| Crystal | Symmetry | expt. | Functional | Volume [A^3/atom] |
|---|---|---|---|---|
| NbZrO4 | P-4m2, tetragonal | - | MACE-MPA-0 (machine-learned potential) | 11.3 |
| In2Ga2As2BiSb | Pm, monoclinic | - | DFT (LDA) | 28.4 |
| YH2F | P6/mmm | - | SevenNet-l3i5 (machine-learned potential) | 14.1 |
| NaCu3TiSe4 | P-43m, cubic | - | DFT-r2SCAN | 22.5 |
| SrCu2Sb2 | P4/nmm, tetragonal | - | DFT-PBE | 23.0 |
| K2Na2H4Se3S | Cm, monoclinic | - | DFT-PBE | 24.1 |
| Ni | Fm-3m | volume = 10.94 Å³/atom (diffraction) | DFT-r2SCAN | 10.5 |
| WMo3 | R-3m, rhombohedral | - | MACE-MPA-0 (machine-learned potential) | 15.8 |
| TiNbSi4 | F222 | - | DFT-r2SCAN | 14.3 |
| MnAu4 | I4/m, tetragonal | - | DFT-PBEsol | 16.4 |
| hexagonal Na3Sb | P6_3/mmc, hexagonal | volume = 29.48 Å³/atom (diffraction) | DFT-PBEsol | 28.8 |
| Ga2Al2P3As | Amm2, orthorhombic | - | DFT-PBE | 21.5 |
| anatase-type ZrO2 | - | ZrO2 (P21/c): volume = 11.72 Å³/atom (diffraction) | rigid-ion Morse (force field) | 14.2 |
| Fe | Fm-3m, cubic | volume = 11.58 Å³/atom (diffraction) | PET-OMat-S (machine-learned potential) | 10.3 |
| NbMoTe4 | P-6m2 | - | rVV10 | 27.3 |
| WC-type NbN | - | volume = 10.44 Å³/atom (diffraction) | DFT-PBEsol | 10.6 |
| Al3Ga3AsP5 | Cm | - | PET-MAD-S 1.6 (machine-learned potential) | 20.8 |
| Na2GeO3 | Cmc2_1, orthorhombic | volume = 13.78 Å³/atom (diffraction) | MACE-MPA-0 (machine-learned potential) | 14.5 |
| LaNi2Si | R-3m, rhombohedral | volume = 17.63 Å³/atom (293 K, diffraction) | DFT-PBEsol | 16.9 |
| Na2Bi2SO3 | Imm2, orthorhombic | - | DFT-r2SCAN | 20.1 |
| BiSbSeTe2 | Cm | - | PBE+D3 | 32.3 |
| Bi2Te3 | R-3m, rhombohedral | volume = 33.95 Å³/atom (diffraction) | PBE+D3(BJ) | 33.6 |
| Ta4Nb2C2N | P1, triclinic | - | DFT-r2SCAN | 13.7 |
| In3AlP3Sb | Amm2, orthorhombic | - | DFT (LDA) | 25.9 |